Calculated properties

With r²SCAN, we obtain for TlVO2F2 (space group Pmc2_1, #26) a volume of 14.9 Å³/atom.
Calculations on CsRbSnClF3 (space group Pnma) with r2SCAN+rVV10 yield a formation energy of -2.58 eV/atom.
Calculations on Mo2S3 (space group P2_1/m, #11) with r2SCAN+rVV10 yield a density of 5.81 g/cm³, an energy above competing phases of 51 meV/atom, a cohesive energy of 5.09 eV/atom and a states at Fermi level of 0.34 per eV per atom. In experiments on it, the density is 5.806 g/cm³ (monoclinic, calculated from unit cell, X-ray).
With HSE, we obtain for CsCuSe (space group Cmcm, #63) a formation energy of -0.84 eV/atom.
Calculations on Lu6FeSb2 (space group P-62m) with GGA-PBEsol yield a volume of 23.8 Å³/atom. Experimentally, it has a volume of 24.87 Å³/atom (diffraction).
With r²SCAN, we obtain for CsSbSe2 (space group Cc) a volume of 45.1 Å³/atom. In the lab, CsSbSe2 (P21/c) shows a volume of 35.65 Å³/atom (diffraction).
Calculations on half-Heusler ZrIrSb with r²SCAN yield a net magnetic moment of 0.00 μB/atom.
Calculations on TlPt2S3 (space group P63mc) with r2SCAN+rVV10 yield a formation energy of -0.52 eV/atom.